Simulation summary

GeSSe, sheet
functional: hybrid DFT (HSE06)
remark: doubtful
ionization potential: 6.54 eV

cubic perovskite SrHfO₃
functional: HSE06@PBE
calculated band gap: 5.58 eV
measured: band gap 6.1 eV (cubic perovskite)

Pb6SSe3Te2 [Pm], -1.5% uniaxial strain along [001]
functional: DFT-PBEsol
remark: doubtful: the gap is so narrow that the bands may be inverted
hole mass (harmonic mean over directions): 0.096 m_e

SrPbZr₂O₆ [I-42m, No. 121]
functional: DFT-PBE
mean electron mass: 0.49 electron masses

ZnSiN₂ [R3m, No. 160]
functional: PBE+D4
volume: 10.6 Å³ per atom

FePdNiPt [P4/mmm], -2.4% biaxial strain in the (001) plane
functional: DFT-PBEsol
volume: 12.8 Å³ per atom

GeSiS2Se2 [P1], P1 order with 58% unlike pairs
functional: DFT (r2SCAN)
volume: 25.3 Å³ per atom

Pb₃Zn₃TeS₂Se₃ [P31m, No. 157]
functional: DFT-PBE
remark: doubtful
static permittivity: 12.3

NbMoN₂ [P-3m1, No. 164], +1% biaxial strain in the (10-10) plane
functional: DFT-PBEsol
density of states within about 0.2 eV of the Fermi level: 0.388 states/eV per atom
mean Fermi velocity: 6.055 10⁵ m/s
energy relative to the unstrained cell: 4.313 meV/atom
mean in-plane stress, positive in tension: 7.256 GPa

ordered Al₀.₂₅In₀.₂₅Ga₀.₅Sb [P-4m2, No. 115], -0.5% biaxial strain in the (100) plane
functional: DFT (r2SCAN)
calculated smallest direct gap: 0.232 eV

ordered GaAs₀.₇₅Sb₀.₂₅ [Pmm2, No. 25]
functional: DFT-PBEsol
shear modulus (Hill average): 38.24 GPa
Young's modulus (Hill average): 95.34 GPa
Poisson's ratio (Hill average): 0.246
Vickers hardness (empirical estimate): 5.774 GPa
longitudinal speed of sound in a polycrystal: 4.592 km/s
transverse speed of sound in a polycrystal: 2.663 km/s

Ta₂N [P-3m1, No. 164]
functional: DFT-PBE
lattice constant a: 3.104 Å
lattice constant c: 4.881 Å
density: 15.32 g/cm³
mean distance to the nearest neighbour: 2.180 Å
measured: a = 3.048, c = 4.918 Å (Mo2C type, pseudohexagonal); Ta2N (hexagonal L'3, P63/mmc): density 15.86 g/cm³ (X-ray density)

ordered In₀.₅Ga₀.₅Sb₀.₅As₀.₅ [P3m1, No. 156]
functional: PBE+D3
volume: 29.7 Å³ per atom

NbTi3Si2Ge2 [Pmm2]
functional: PET-OMAD-S (machine-learned potential)
shear modulus (Hill average): 73.19 GPa
Young's modulus (Hill average): 187.4 GPa
Poisson's ratio (Hill average): 0.281
longitudinal speed of sound in a polycrystal: 6.365 km/s
transverse speed of sound in a polycrystal: 3.515 km/s
elastic Debye temperature: 469.2 K

Cd₂HgS₂Se [P3m1, No. 156]
functional: DFT-PBEsol
remark: doubtful
elastic constant C44: 13.58 GPa
Poisson's ratio (Hill average): 0.382
longitudinal speed of sound in a polycrystal: 3.588 km/s
transverse speed of sound in a polycrystal: 1.567 km/s
elastic Debye temperature: 177.5 K

ordered Ti₀.₅Zr₀.₅C [P4/mmm, No. 123]
functional: SevenNet-0 (machine-learned potential)
energy of formation: -0.79 eV per atom

ordered In₀.₅Al₀.₅Sb [Cm, No. 8]
functional: PBE0@PBE
calculated band gap: 1.74 eV

ZrSiS [P4/nmm, No. 129]
functional: DFT-PBEsol
energy of formation: -1.34 eV per atom

2H-CuAlO₂
functional: DFT-PBEsol
remark: doubtful
hole mass (harmonic mean over directions): 4.431 m_e
measured: CuAlO2 (delafossite 3R, R-3m): hole mass 0.9 m_e (single crystal, in the basal plane, 300 K, ARPES)

IrNiCu [P3m1, No. 156]
functional: MACE-MPA-0 (machine-learned potential)
bulk modulus: 222 GPa

SnO [F-43m, No. 216]
functional: DFT (r2SCAN)
remark: doubtful: it includes the strain energy of another functional's geometry
energy of formation: -0.76 eV per atom
measured: SnO (P4/nmm): formation enthalpy -281 kJ/mol (298 K)

Ga₄Al₄N₅P₃ [Pm, No. 6], -1.5% uniaxial strain along [001]
functional: MACE-MPA-0 (machine-learned potential)
energy relative to the unstrained cell: 1.586 meV/atom
uniaxial stress, positive in tension: -2.396 GPa

ordered Cs₀.₅K₀.₅Cl [R-3m, No. 166], at 6 GPa
functional: DFT-PBEsol
remark: without LO-TO splitting
top optical phonon: 205 cm⁻¹

zincblende GaN [F-43m, No. 216]
functional: DFT (LDA)
calculated smallest direct gap: 1.685 eV
measured: band gap 3.27 eV (zincblende, direct)

Cd2Zn2S3Te [P3m1]
functional: DFT-PBE
remark: doubtful
elastic constant C44: 13.79 GPa
Poisson's ratio (Hill average): 0.369
longitudinal speed of sound in a polycrystal: 3.845 km/s
transverse speed of sound in a polycrystal: 1.751 km/s
elastic Debye temperature: 200.3 K

ordered Mg₀.₇₅Cd₀.₁₂₅Zn₀.₁₂₅O [C2/m, No. 12]
functional: PBE+D3(BJ)
remark: doubtful: it includes the strain energy of another functional's geometry
energy of formation: -2.38 eV per atom

As4SeS [P3m1]
functional: rev-vdW-DF2
volume: 21.5 Å³ per atom

GeSiCSn [Cm]
functional: DFT (LDA)
density of states within about 0.2 eV of the Fermi level: 0.309 states/eV per atom

ordered Ba₀.₅Sr₀.₅TiO₃ [P4/mmm, No. 123], -0.75% biaxial strain in the (001) plane
functional: DFT (LDA)
remark: doubtful
hole mass (harmonic mean over directions): 1.091 m_e

wurtzite CuCl [P63mc], -0.8% uniaxial strain along [1-100]
functional: GFN1-xTB (tight binding)
remark: without LO-TO splitting
top optical phonon: 256 cm⁻¹
measured: unstrained CuCl (F-43m): highest zone-centre phonon 166 cm⁻¹ (4.2 K, inelastic neutron scattering)

Co2NiCu2 [P3m1], -1.5% uniaxial strain along [0001]
functional: DFT-PBEsol
mean transverse strain: 0.361 %

Fe₂MnNi [R-3m, No. 166]
functional: SevenNet-0 (machine-learned potential)
remark: without LO-TO splitting
top optical phonon: 303 cm⁻¹